Simulation summary

tetragonal Al$_2$SnTe (I-42d, No. 122); DFT (r2SCAN) (remark: doubtful); conduction-band effective mass 0.33 m0
tetragonal BaNiSnGe$_2$ (I4mm, No. 107), point defect $\mathrm{Co_{Ni}}$, 1 in every 5 substituted; hybrid DFT (HSE06); energy of substitution 1.16 eV
monoclinic Fe$_3$Pt$_5$ (P2/m, No. 10), point defect $\mathrm{Ir_{Pt}}$ (site 4 of 4), 1 in every 20 substituted; DFT (r2SCAN) (remark: doubtful: it includes the strain energy of another functional's geometry); energy of substitution 0.56 eV
hexagonal LaPtPdIn (P6$_3$mc, No. 186), (10-10) face, t$_{film}$ = 4.0 Å; DFT (PBEsol); density of states within about 0.2 eV of the Fermi energy 0.694 states/eV per atom
Nb2CuCS2 (P3m1); SevenNet-0 (machine-learned potential); ΔE$_f$ -0.71 eV per atom
tetragonal Hf$_3$Zr$_2$C$_2$N$_3$ (I4mm, No. 107), (1 1 0) face, t$_{film}$ = 4.6 Å; DFT (r2SCAN); surface energy σ 1.81 J/m^2
tetragonal BaLa$_2$ZnO$_5$ (I4/mcm, No. 140), point defect $\mathrm{Ca_{Ba}}$, 1 in every 4 substituted; M06-HF; calculated max. energy gap near E$_F$ 11.66 eV; calculated E$_{gap}$ (HOMO-LUMO) 11.66 eV; vs lab value: BaLa2ZnO5 (I4/mcm): optical gap 4.7 eV (roughly, from a Tauc plot for an indirect gap, at an unstated temperature, by diffuse reflectance, on a powder)
monoclinic Y$_3$Zn$_2$Al$_7$ (C2/m, No. 12), point defect $\mathrm{Zr_{Y}}$ (16-fold site), 1 in every 9 substituted; r²SCAN+SOC; density of states within about 0.4 eV of the Fermi energy 0.358 states/eV per atom
orthorhombic perovskite ZnGeO$_3$, (0 0 1) face, t$_{film}$ = 7.5 Å; DFT-LDA (remark: doubtful: it includes the strain energy of another functional's geometry); surface energy σ 1.74 J/m^2
ScIn4N5 (Cm); DFT (r2SCAN); a 11.66 Å; lattice parameter b 3.523 Å; unit cell dimension c 8.605 Å
orthorhombic CaCuP$_2$ (Cmcm, No. 63), (0 0 1) face, t$_{film}$ = 12.8 Å; DFT-LDA (remark: doubtful: the cells may differ in a second way, such as a distortion that only some of them made, so their differences needn't come from the stated change); work function 4.04 eV
monoclinic LaZnAl (C2/m, No. 12), (0 0 1) face, t$_{film}$ = 10.9 Å; r²SCAN+SOC; density of states within about 0.2 eV of the Fermi energy 0.536 states/eV per atom
orthorhombic Mg$_2$Y$_3$Au$_2$AgIn (Amm2, No. 38), (1 1 0) face, t$_{film}$ = 7.7 Å; optPBE-vdW; density of states within about 0.2 eV of the Fermi energy 0.807 states/eV per atom
Nb3In (Pm-3n), Zn substituting for Nb, 1 in 24; r²SCAN+SOC; density of states within about 0.4 eV of the Fermi energy 1.010 states/eV per atom
tetragonal SrPdZnGa$_2$ (I-4m2, No. 119); DFT (r2SCAN); a 4.428 Å; unit cell dimension c 10.30 Å; theoretical density 6.562 g/cm^3; avg. NN distance r$_{NN}$ 2.715 Å; shortest interatomic contact 2.545 Å
rhombohedral Y$_8$CP$_3$S$_4$ (R-3m, No. 166), point defect $\mathrm{Cl_{S}}$ (site 1 of 2), 1 in every 8 substituted; DFT-LDA; density of states within about 0.4 eV of the Fermi energy 0.305 states/eV per atom
trigonal InBi$_4$Se$_7$ (P-3m1, No. 164), point defect $\mathrm{V_{Se}}^{×}$ (site 3 of 4), 36-atom supercell, referenced to the pure elements; SevenNet-0 (machine-learned potential) (remark: doubtful: it includes the strain energy of another functional's geometry); ΔE$_f$ 1.44 eV
tetragonal ZrRh$_2$Cu (P4/mmm, No. 123), point defect $\mathrm{V_{Rh}}^{×}$, 32-atom supercell, referenced to the pure elements; hybrid DFT (HSE06) (remark: doubtful: it includes the strain energy of another functional's geometry); ΔE$_f$ 2.01 eV
Pt3B2 (R-3c), Ga substituting for B, 1 in 16; DFT (r2SCAN); density of states within about 0.4 eV of the Fermi energy 0.149 states/eV per atom
melilite-type Ba$_2$CuGe$_2$O$_7$; hybrid DFT (HSE06); highest spin moment of any atom 0.780 Bohr magnetons
rhombohedral RbRuCl$_6$ (R-3m, No. 166), point defect $\mathrm{O_{Cl}}$, 1 in every 24 substituted; DFT (r2SCAN); total spin magnetic moment of the cell 3 Bohr magnetons; highest spin moment of any atom 1.887 Bohr magnetons
CoCuInBi (Pmc21), (010) surface, 11.0 Å film; DFT (PBEsol); surface energy σ 0.59 J/m^2
Al6C3N2 (R-3m), Re substituting for Al (next to 1 N), 1 in 24; r²SCAN+D3(BJ) (remark: doubtful: the result may have an error that comes from the set-up or the analysis); highest spin moment of any atom 0.042 Bohr magnetons
monoclinic Hf$_2$RuSi$_2$ (C2/m, No. 12); hybrid DFT (HSE06); calculated E$_g$ 0.00 eV
orthorhombic Cu$_3$ZnAl$_2$ (Imma, No. 74), (0 0 1) face, t$_{film}$ = 12.5 Å; DFT (r2SCAN); density of states within about 0.2 eV of the Fermi energy 0.263 states/eV per atom
trigonal SrYZn$_2$Ga$_2$ (P-3m1, No. 164), (11-20) face, t$_{film}$ = 6.7 Å; hybrid DFT (HSE06); density of states within about 0.2 eV of the Fermi energy 0.605 states/eV per atom
tetragonal MgZrSn (P4/nmm, No. 129), (0 0 1) face, t$_{film}$ = 7.8 Å; DFT (PBEsol); work function 4.26 eV
orthorhombic SrIn$_2$Bi (Pmmn, No. 59), (1 0 0) face, t$_{film}$ = 9.7 Å; DFT (PBEsol); density of states within about 0.2 eV of the Fermi energy 0.495 states/eV per atom
tetragonal Sr$_3$Sc$_2$Cu$_2$O$_5$Se$_2$ (I4/mmm, No. 139), point defect $\mathrm{V_{Cu}}^{×}$, 28-site supercell; DFT (r2SCAN); mean outward relaxation of the nearest neighbours around the defect -0.015 Å; largest displacement of a host atom 0.265 Å
orthorhombic Ti$_2$WCo (Cmmm, No. 65); vdW-DF2; V/N 15.5 Å³/atom
tetragonal BaSr$_2$Hf$_3$O$_9$ (P4/mmm, No. 123), point defect $\mathrm{Y_{Hf}}$ (site 1 of 2), 1 in every 6 substituted; DFT (PBEsol) (remark: doubtful: the moment doesn't fit the electron count, so bands are partly filled on this k-mesh); calculated max. energy gap near E$_F$ 3.740 eV; calculated E$_{gap}$ (HOMO-LUMO) 0.000 eV
rocksalt CeSb, (0 0 1) face, t$_{film}$ = 9.4 Å; PBEsol+SOC; work function 3.59 eV